Computed values

HSE06@PBE run on Ag2HgI4 (space group I-4) finished: theoretical band gap E_g = 2.17 eV; vs measured: Ag2HgI4 (I-4): band gap = 2.45 eV (nanostructure, diffuse reflectance)